Simulation summary

DFT-PBEsol predicts that tetragonal LaCuAlSi$_{2}$ (space group I$\bar{4}$m2) has a bulk resistivity at room temperature of 20.8 micro-ohm cm.
DFT-PBEsol gives PtCoO$_{2}$ delafossite (+1.5% shear deformation between [1$\bar{1}$00] and [11$\bar{2}$0]) a bulk resistivity at room temperature of 3.9 micro-ohm cm. When unstrained PtCoO2 (delafossite, R-3m) is measured, the resistivity is 2.1 μΩ cm (single crystal, in the basal plane, 295 K, four-probe a.c. transport).
DFT-PBEsol gives BaGe2 (space group R-3m) (remark: doubtful) a bulk resistivity at room temperature of 49.2 micro-ohm cm.
DFT (r2SCAN) predicts that hexagonal HfNbC$_{2}$ (space group P$\bar{6}$m2) has a bulk resistivity at room temperature of 19.1 micro-ohm cm.
DFT-PBEsol gives hexagonal Mg$_{2}$Y (space group P6/mmm) a bulk resistivity at room temperature of 20.0 micro-ohm cm.
DFT (r2SCAN) gives cubic Ti$_{2}$MoRu (space group Fm$\bar{3}$m) a bulk resistivity at room temperature of 10.8 micro-ohm cm.
DFT (r2SCAN) predicts that monoclinic VTi$_{3}$Si$_{2}$Ge$_{2}$ (space group Pm) has a bulk resistivity at room temperature of 43.9 micro-ohm cm.
DFT (r2SCAN) gives orthorhombic YScGe$_{2}$ (space group Amm2) a bulk resistivity at room temperature of 28.2 micro-ohm cm.
DFT (r2SCAN) predicts that tetragonal TiNbPt$_{6}$ (space group P4/mmm) (using the TiNbRu$_{6}$ cell parameters) has a bulk resistivity at room temperature of 36.2 micro-ohm cm.
DFT (r2SCAN) predicts that orthorhombic V$_{2}$Nb$_{2}$CN$_{3}$ (space group Pmm2) has a bulk resistivity at room temperature of 45.5 micro-ohm cm.
DFT-PBEsol predicts that NiAs-type AuSn (+1% [11$\bar{2}$0] uniaxial strain, lateral dimensions fixed) has a bulk resistivity at room temperature of 11.1 micro-ohm cm. When unstrained AuSn (nickel arsenide structure, P63/mmc) is measured, the resistivity is 10 μΩ cm (298 K, approximate).
DFT-PBEsol gives trigonal ScTi$_{2}$N$_{3}$ (space group P$\bar{3}$m1) a bulk resistivity at room temperature of 21.2 micro-ohm cm.
DFT (r2SCAN) predicts that hexagonal Ti$_{3}$IrGa$_{5}$ (space group P$\bar{6}$2m) (using the Zr$_{3}$IrGa$_{5}$ cell parameters) has a bulk resistivity at room temperature of 159.2 micro-ohm cm.
DFT (r2SCAN) gives tetragonal V$_{2}$AgGa (space group P4/mmm) a bulk resistivity at room temperature of 23.8 micro-ohm cm.
DFT-PBEsol predicts that cubic HfRh$_{2}$Zn (space group Fm$\bar{3}$m) (using the HfAu$_{2}$Zn cell parameters) has a bulk resistivity at room temperature of 24.4 micro-ohm cm.
DFT-PBEsol gives TaNi2B2 (space group I4/mmm) a bulk resistivity at room temperature of 11.9 micro-ohm cm.
DFT (r2SCAN) gives hexagonal Sc$_{2}$TeSe (space group P$\bar{6}$m2) a bulk resistivity at room temperature of 51.6 micro-ohm cm.
DFT (r2SCAN) gives hexagonal ScBC (space group P6$_{3}$/mmc) a bulk resistivity at room temperature of 6.5 micro-ohm cm.
DFT-PBEsol gives hexagonal NbCoP (space group P$\bar{6}$2m) a bulk resistivity at room temperature of 91.8 micro-ohm cm.
DFT (r2SCAN) predicts that IrAg3 (space group Pm-3m) has a bulk resistivity at room temperature of 8.2 micro-ohm cm.
DFT-PBEsol predicts that orthorhombic LaYPdGa (space group Amm2) has a bulk resistivity at room temperature of 84.3 micro-ohm cm.
DFT-PBEsol gives cubic ScZnCoGa (space group F$\bar{4}$3m) a bulk resistivity at room temperature of 45.0 micro-ohm cm.
DFT-PBEsol gives HfZr2TiN4 (space group P-6m2) a bulk resistivity at room temperature of 16.7 micro-ohm cm.
DFT-PBEsol gives rhombohedral Ca$_{2}$Mg$_{3}$Al (space group R$\bar{3}$m) a bulk resistivity at room temperature of 15.2 micro-ohm cm.
DFT-PBEsol gives hexagonal Ti$_{2}$MoB$_{6}$ (space group P6/mmm) a bulk resistivity at room temperature of 11.6 micro-ohm cm.
DFT-PBEsol predicts that tetragonal Mg$_{4}$LaGa$_{3}$ (space group P4/mmm) has a bulk resistivity at room temperature of 15.7 micro-ohm cm.
DFT (r2SCAN) predicts that rhombohedral LaPd$_{2}$Ga (space group R$\bar{3}$m) has a bulk resistivity at room temperature of 20.3 micro-ohm cm.
DFT-PBEsol predicts that hexagonal Ti$_{2}$PtPdGa$_{2}$ (space group P$\bar{6}$m2) has a bulk resistivity at room temperature of 26.8 micro-ohm cm.
DFT-PBEsol gives FeB-type zirconium monosilicide a bulk resistivity at room temperature of 19.1 micro-ohm cm. In the lab, it shows a resistivity of 49.4 μΩ cm (B27).
DFT (r2SCAN) predicts that hexagonal PdZn$_{5}$ (space group P$\bar{6}$2m) has a bulk resistivity at room temperature of 6.6 micro-ohm cm.
DFT (r2SCAN) predicts that hexagonal BaSrGa$_{4}$ (space group P6/mmm) has a bulk resistivity at room temperature of 48.7 micro-ohm cm.
DFT-PBEsol predicts that hexagonal HfTa$_{2}$Zr$_{3}$N$_{6}$ (space group P$\bar{6}$m2) has a bulk resistivity at room temperature of 34.7 micro-ohm cm.